Simulation summary

Ga2Au2Sn in P3m1 by MACE-MPA-0 (machine-learned potential) => formation energy from the elements -0.1 eV/atom
HfTiCoIn in P4mm by DFT-r2SCAN => magnetic moment 0.4 μ_B/atom
Al4NBi3 in Amm2, at 4 GPa by DFT-PBEsol => N(E) within ~0.2 eV of EF 0.405 states/eV per atom
Sc2Ga4AlInO12 in C2, -1% uniaxial strain along [100] by DFT-PBEsol => strain energy 0.658 meV/atom, axial stress under uniaxial loading (tensile positive) -1.580 GPa
TiVO4 in I-4m2 by DFT (LDA) => N(E) within ~0.2 eV of EF 0.531 states/eV per atom, spin polarization ratio near the Fermi energy 87.59 %, largest local magnetic moment (spin contribution) 0.832 μ_B
C2H12B2N2 in P21/c by TASK => calculated electronic band gap 8.4 eV
CoPt2Cu3 in Pmmm, (001) in-plane biaxial strain of +1% by DFT-PBEsol => unit cell dimension a 2.703 Å, length of lattice vector b 3.598 Å, unit cell dimension c 7.845 Å, calculated density 13.93 g cm⁻³, average nearest-neighbour interatomic distance 2.550 Å, smallest first-neighbour distance of copper 2.480 Å
As2O5 in P63/mmc by PBEsol+D3(BJ) => electron effective mass m* 0.57 mₑ
V5Fe in Cmmm by WC => N(E) within ~0.2 eV of EF 1.020 states/eV per atom
Hg3S2Te in Imm2 by DFT-r2SCAN => unit cell dimension a 4.350 Å, length of lattice vector b 13.07 Å, unit cell dimension c 6.133 Å, calculated density 7.560 g cm⁻³, average nearest-neighbour interatomic distance 2.617 Å
Zn3Hg2S4Te in Imm2 by DFT-HSE06 => calculated electronic band gap 0.6 eV
TiSe in Pnma by GAM => R at 589 nm 46.74 %, refractive index n (λ = 589 nm) 2.952, imaginary refractive index (589 nm) 2.560, refractive index n (λ = 193 nm) 1.396, imaginary refractive index (193 nm) 2.264
V5MoC4 in P4/m by DFT-HSE06 => mean atomic volume 9 Å³/atom
Nb5Se4 in I4/m, (110) in-plane biaxial strain of +1% by GFN1-xTB (tight binding) => calculated electronic band gap 0.0 eV; vs expt.: unstrained Nb5Se4 (I4/m): band gap = 0 eV (a metal, no gap)
Sc2LiAgSe4 in Ima2 by r²SCANh => calculated lowest direct band-gap energy E_dir 1.555 eV
SrPd2Si2 in P4/nmm, +1.12% shear strain between [001] and [110] by AM05 => N(E) within ~0.2 eV of EF 0.456 states/eV per atom
MgCdS2 in P4/mmm, at 6 GPa by BLYP => calculated lowest direct band-gap energy E_dir 1.441 eV
Nd2CuO4 in I4/mmm by MACE-MPA-0 (machine-learned potential) => stiffness matrix element C44 34.26 GPa, polycrystalline Poisson's ratio ν (Hill average) 0.314, aggregate compressional wave velocity VP 5.482 km s⁻¹, aggregate shear-wave velocity VS 2.854 km s⁻¹, Debye temperature (elastic) 395.0 K
Pt3RuNi4 in Pmm2 by MGGAC => magnetic moment 0.5 μ_B/atom
NbCo2 in P63/mmc by AM05 => N(E) within ~0.4 eV of EF 1.472 states/eV per atom, spin polarization ratio near the Fermi energy -5.82 %, largest local magnetic moment (spin contribution) 0.565 μ_B
AgCuO2 in P21/c, sheared by +5.4% between the [100] and [010] axes by PBEsol+DMFT => long-time d-shell moment in the paramagnet (maximum over sites) 0.095 μ_B, largest instantaneous d-shell magnetic moment 0.805 μ_B, quasiparticle mass renormalisation 1.116
ordered Co3Al2.5Ga1.5 in Pm, Pm configuration, 42% heteroatomic pairs by DFT-r2SCAN => formation energy from the elements -0.3 eV/atom
Mo4GaPbC2 in P-6m2 by r²SCAN-L => mean atomic volume 14 Å³/atom
Mn3Ni2IrSi6 in C2/m by DFT-r2SCAN => incompressibility 243 GPa